crystal  space group  functional  remark  result  experiment
InGa3Sb4  P-43m  SG4  -  modulus of rigidity (Hill average) 24.79 GPa; polycrystalline Young's modulus (Hill) 63.67 GPa; C11 72.92 GPa; C12 37.26 GPa; C44 30.92 GPa; νH 0.284  -
LuHOSe  P21/m  MACE-MPA-0 (machine-learned potential)  -  modulus of rigidity (Hill average) 27.10 GPa; polycrystalline Young's modulus (Hill) 70.57 GPa; νH 0.302; polycrystalline longitudinal sound velocity 3.683 km s⁻¹; polycrystalline transverse sound velocity 1.962 km s⁻¹; Debye characteristic temperature from elastic data 259.1 K  -
W2Al2S3O5  P1  PET-OMAD-S (machine-learned potential)  -  modulus of rigidity (Hill average) 67.10 GPa; polycrystalline Young's modulus (Hill) 175.4 GPa; Γ-point frequency of the computational cell's topmost phonon branch 812.4 cm⁻¹; energy relative to the composition-weighted average of WAlO4 and WAlS4 in their P21/c forms 168.1 meV atom⁻¹; νH 0.307; polycrystalline longitudinal sound velocity 6.159 km s⁻¹  -
Na2ThAs2  P-3m1  PET-OMat-S (machine-learned potential)  -  modulus of rigidity (Hill average) 26.75 GPa; polycrystalline Young's modulus (Hill) 66.15 GPa; C11 92.98 GPa; C12 27.08 GPa; C13 25.65 GPa; C33 50.32 GPa  -
MgScZnGa  Pmmm  PET-OMat-S (machine-learned potential)  -  modulus of rigidity (Hill average) 42.54 GPa; polycrystalline Young's modulus (Hill) 104.7 GPa; νH 0.230; polycrystalline longitudinal sound velocity 5.137 km s⁻¹; polycrystalline transverse sound velocity 3.042 km s⁻¹; Debye characteristic temperature from elastic data 379.6 K  -
hexagonal NbW4RuC6  P-6m2  PET-OMat-S (machine-learned potential)  -  modulus of rigidity (Hill average) 205.0 GPa; polycrystalline Young's modulus (Hill) 512.6 GPa; C11 600.6 GPa; C12 198.0 GPa; C13 167.2 GPa; C33 834.4 GPa  -
NaIn3Sb2Te2  P-4m2  DFT-PBEsol  -  modulus of rigidity (Hill average) 7.42 GPa; polycrystalline Young's modulus (Hill) 20.58 GPa; C11 55.65 GPa; C12 13.91 GPa; C13 23.18 GPa; C33 42.39 GPa  -
HgCd5S4Te2  R3  Stillinger-Weber (force field)  -  modulus of rigidity (Hill average) 28.26 GPa; polycrystalline Young's modulus (Hill) 72.28 GPa; C11 92.12 GPa; C12 36.87 GPa; C13 32.71 GPa; C33 100.9 GPa  -
monoclinic Cs2PbZn2Se4  C2/m  MACE-MPA-0+D3(BJ) (machine-learned potential)  -  modulus of rigidity (Hill average) 16.23 GPa; polycrystalline Young's modulus (Hill) 40.92 GPa; νH 0.260; polycrystalline longitudinal sound velocity 2.994 km s⁻¹; polycrystalline transverse sound velocity 1.705 km s⁻¹; Debye characteristic temperature from elastic data 180.8 K  -
cubic Cs2SrFeO6  Fm-3m  DFT-PBEsol  not the ground state; doubtful  modulus of rigidity (Hill average) 33.49 GPa; polycrystalline Young's modulus (Hill) 85.74 GPa; C11 115.3 GPa; C12 39.89 GPa; C44 30.95 GPa; νH 0.280  -
tetragonal FeAu2Cu  P4/mmm  PET-OMat-S (machine-learned potential)  -  modulus of rigidity (Hill average) 34.19 GPa; polycrystalline Young's modulus (Hill) 94.55 GPa; C11 165.3 GPa; C12 107.8 GPa; C13 127.5 GPa; C33 153.0 GPa  -
La5Te  P4/mmm  PET-OMat-S (machine-learned potential)  -  modulus of rigidity (Hill average) 15.72 GPa; polycrystalline Young's modulus (Hill) 40.14 GPa; C11 62.36 GPa; C12 11.77 GPa; C13 25.21 GPa; C33 30.42 GPa  -
cubic Rb2SBr6  Fm-3m  PET-OMat-S (machine-learned potential)  -  modulus of rigidity (Hill average) 5.75 GPa; polycrystalline Young's modulus (Hill) 14.68 GPa; C11 16.77 GPa; C12 8.00 GPa; C44 6.90 GPa; νH 0.276  -
orthorhombic Al6As5Sb  C222  GFN1-xTB (tight binding)  -  modulus of rigidity (Hill average) 25.75 GPa; polycrystalline Young's modulus (Hill) 68.55 GPa; νH 0.331; Vickers hardness HV from an empirical formula 3.888 GPa; polycrystalline longitudinal sound velocity 4.994 km s⁻¹; polycrystalline transverse sound velocity 2.509 km s⁻¹  -
monoclinic InAlGa2Se6  Cm  MACE-MPA-0+D3(BJ) (machine-learned potential)  -  modulus of rigidity (Hill average) 20.86 GPa; polycrystalline Young's modulus (Hill) 55.57 GPa; νH 0.332; polycrystalline longitudinal sound velocity 3.943 km s⁻¹; polycrystalline transverse sound velocity 1.976 km s⁻¹; Debye characteristic temperature from elastic data 230.5 K  -
HfIn2Sn  I-4m2  PET-OMat-S (machine-learned potential)  -  modulus of rigidity (Hill average) 22.76 GPa; polycrystalline Young's modulus (Hill) 61.88 GPa; C11 103.4 GPa; C12 63.14 GPa; C13 56.27 GPa; C33 103.1 GPa  -
orthorhombic YSc2AlN4  Cmmm  DFT-PBEsol  -  modulus of rigidity (Hill average) 136.0 GPa; polycrystalline Young's modulus (Hill) 334.0 GPa; νH 0.228; polycrystalline longitudinal sound velocity 8.933 km s⁻¹; polycrystalline transverse sound velocity 5.300 km s⁻¹; Debye characteristic temperature from elastic data 780.4 K  -
trigonal TaTiSi2C4  P3m1  MACE-MPA-0 (machine-learned potential)  -  modulus of rigidity (Hill average) 78.37 GPa; polycrystalline Young's modulus (Hill) 204.0 GPa; C11 291.8 GPa; C12 114.7 GPa; C13 95.04 GPa; C33 349.1 GPa  -
monoclinic SnSi4C3Ge2  Cm  PET-OMAD-S (machine-learned potential)  -  modulus of rigidity (Hill average) 78.21 GPa; polycrystalline Young's modulus (Hill) 195.0 GPa; νH 0.247; Vickers hardness HV from an empirical formula 11.81 GPa; polycrystalline longitudinal sound velocity 7.104 km s⁻¹; polycrystalline transverse sound velocity 4.120 km s⁻¹  -
rhombohedral Mg2CdZn2O5  R3m  MACE-MPA-0 (machine-learned potential)  -  modulus of rigidity (Hill average) 37.25 GPa; polycrystalline Young's modulus (Hill) 100.2 GPa; C11 166.9 GPa; C12 76.12 GPa; C13 70.07 GPa; C33 211.2 GPa  -
orthorhombic K2AgLiTeSe  I212121  PET-MAD-S 1.6 (machine-learned potential)  -  modulus of rigidity (Hill average) 13.50 GPa; polycrystalline Young's modulus (Hill) 34.27 GPa; νH 0.270; polycrystalline longitudinal sound velocity 3.294 km s⁻¹; polycrystalline transverse sound velocity 1.850 km s⁻¹; Debye characteristic temperature from elastic data 201.7 K  -
orthorhombic TaNb2Mo3  Cmmm  MACE-MPA-0 (machine-learned potential)  -  modulus of rigidity (Hill average) 74.14 GPa; polycrystalline Young's modulus (Hill) 203.2 GPa; νH 0.370; polycrystalline longitudinal sound velocity 5.797 km s⁻¹; polycrystalline transverse sound velocity 2.633 km s⁻¹; Debye characteristic temperature from elastic data 344.1 K  -
tetragonal HfZrMoNi  P4mm  MACE-MPA-0 (machine-learned potential)  -  modulus of rigidity (Hill average) 55.05 GPa; polycrystalline Young's modulus (Hill) 146.1 GPa; C11 245.8 GPa; C12 104.2 GPa; C13 85.67 GPa; C33 227.0 GPa  -
rhombohedral In3Al2NSb4  R3m  PET-OMat-S (machine-learned potential)  -  modulus of rigidity (Hill average) 12.23 GPa; polycrystalline Young's modulus (Hill) 33.54 GPa; C11 55.40 GPa; C12 41.11 GPa; C13 28.13 GPa; C33 90.15 GPa  -
tetragonal CsCuC2  P4/mmm  DFT-PBEsol  -  modulus of rigidity (Hill average) 13.15 GPa; polycrystalline Young's modulus (Hill) 34.38 GPa; C11 24.96 GPa; C12 14.79 GPa; C13 0.18 GPa  -
orthorhombic Li4AuNI2  Immm  PBEsol+U  -  modulus of rigidity (Hill average) 15.76 GPa; polycrystalline Young's modulus (Hill) 40.57 GPa; νH 0.287; polycrystalline longitudinal sound velocity 3.262 km s⁻¹; polycrystalline transverse sound velocity 1.781 km s⁻¹  -
rhombohedral CsIrSe2  R3m  PET-OMat-S (machine-learned potential)  -  modulus of rigidity (Hill average) 28.94 GPa; polycrystalline Young's modulus (Hill) 73.63 GPa; C11 110.9 GPa; C12 38.44 GPa; C13 28.82 GPa; C33 79.48 GPa  -
Zr2Sn  Cmmm  SevenNet-0 (machine-learned potential)  -  modulus of rigidity (Hill average) 21.03 GPa; polycrystalline Young's modulus (Hill) 58.99 GPa; νH 0.403; polycrystalline longitudinal sound velocity 4.188 km s⁻¹; polycrystalline transverse sound velocity 1.690 km s⁻¹; Debye characteristic temperature from elastic data 201.4 K  -
monoclinic CuCdInS3  Cm  DFT-PBEsol  -  modulus of rigidity (Hill average) 22.93 GPa; polycrystalline Young's modulus (Hill) 62.02 GPa; νH 0.352; polycrystalline longitudinal sound velocity 4.546 km s⁻¹; polycrystalline transverse sound velocity 2.171 km s⁻¹; Debye characteristic temperature from elastic data 259.4 K  -
orthorhombic ordered Sc0.75Al0.25N  Cmmm  DFT-r2SCAN  -  modulus of rigidity (Hill average) 161.9 GPa; polycrystalline Young's modulus (Hill) 390.6 GPa; νH 0.206; polycrystalline longitudinal sound velocity 10.18 km s⁻¹; polycrystalline transverse sound velocity 6.195 km s⁻¹  -
Cd3PbS4  Pm-3m  MACE-MPA-0 (machine-learned potential)  -  modulus of rigidity (Hill average) 29.02 GPa; polycrystalline Young's modulus (Hill) 75.30 GPa; Γ-point frequency of the computational cell's topmost phonon branch 211.7 cm⁻¹; νH 0.297; polycrystalline longitudinal sound velocity 4.011 km s⁻¹; polycrystalline transverse sound velocity 2.154 km s⁻¹  -
triclinic manganese orthovanadate  P-1  DFT-PBEsol  -  modulus of rigidity (Hill average) 23.75 GPa; polycrystalline Young's modulus (Hill) 63.32 GPa; largest atomic spin magnetic moment 3.975 μB; νH 0.333; polycrystalline longitudinal sound velocity 4.876 km s⁻¹; polycrystalline transverse sound velocity 2.438 km s⁻¹  Mn3V2O8 (Cmce): ordered moment 4 μB (for Mn, 3.04 K, neutron powder diffraction)